Within DFT (PBE), a two-dimensional structure of Pb$_{2}$SSe (+1% in-plane uniaxial strain perpendicular to the shortest lattice vector) (remark: without LO-TO splitting) is found to have a maximum zone-center phonon frequency (no LO-TO splitting) of 237 cm^-1.
Sc$_{2}$CuS$_{4}$ [I4/mmm] was studied in DFT (PBEsol), where its theoretical electronic band gap equals 0.0 eV.
Pb$_{5}$Se$_{2}$Te$_{3}$ [C2/m] ((001) biaxial strain, ε = -0.5%) was studied in DFT (r2SCAN), where its theoretical electronic band gap equals 0.7 eV.
sodium thallide [P4/mmm] (ordered variant in P4/mmm) was studied in DFT (PBE), where its ρ equals 6.252 g/cm^3, its mean distance to the closest neighbouring atom equals 3.343 angstrom, its a equals 5.394 angstrom and its cell length c equals 8.302 angstrom.
omega-phase titanium ((11$\bar{2}$0) biaxial strain, ε = -0.8%) was studied in DFT (LDA), where its minimum optical phonon frequency ω$_{min}$ at the Γ point (imaginary modes negative) equals 140.8 cm^-1.
Within hybrid DFT (HSE06), strontium titanium oxide [P4mm] is found to have a theoretical minimum direct band gap of 3.714 eV. In experiments on SrTiO3 (perovskite, Pm-3m), the smallest direct gap is 3.75 eV (ellipsometry).
Al$_{3}$SbAs$_{2}$ [P3m1] was studied in DFT (LDA), where its theoretical electronic band gap equals 0.4 eV.
Within hybrid DFT (HSE06), chalcopyrite CuGaSe2 [I-42d] (at 3 GPa) is found to have a theoretical electronic band gap of 1.3 eV. In the lab, CuGaSe2 (chalcopyrite, I-42d) at ambient pressure shows a band gap of 1.73 eV (low temperature).
Within r²SCAN+rVV10, HfTa$_{2}$C$_{3}$ [Cmcm] (remark: doubtful: it includes the strain energy of another functional's geometry) is found to have a formation energy per atom of -0.9 eV/atom.
Within optB88-vdW, WZrTe$_{4}$ [P$\bar{6}$m2] is found to have a formation energy per atom of -0.4 eV/atom.
Within rev-vdW-DF2, WMo$_{3}$S$_{3}$Te$_{5}$ [Pm] (at 3 GPa) is found to have a theoretical minimum direct band gap of 0.895 eV.
Pd$_{2}$InSb [Pmma] was studied in DFT (PBE), where its ρ equals 9.537 g/cm^3, its mean distance to the closest neighbouring atom equals 2.737 angstrom, its a equals 5.257 angstrom, its b-axis length equals 5.265 angstrom, its cell length c equals 5.654 angstrom and its ⟨d⟩ from the Pd site to its 7 NNs equals 2.859 angstrom.
InSc2AlO6 [R3] was studied in LAK, where its direction-averaged hole mass m$_{h}$ (harmonic mean) equals 1.862 m0.
Within DFT (PBEsol), ScGaN$_{2}$ [P4/mmm] is found to have a V/N of 10 Å^3/atom.
Within DFT (LDA), a two-dimensional structure of HfTiSe$_{10}$ is found to have a theoretical electronic band gap of 0.0 eV.
Cu$_{3}$Sc$_{2}$AlO$_{6}$ [C2/m] was studied in DFT (LDA) (remark: doubtful), where its direction-averaged hole mass m$_{h}$ (harmonic mean) equals 3.106 m0.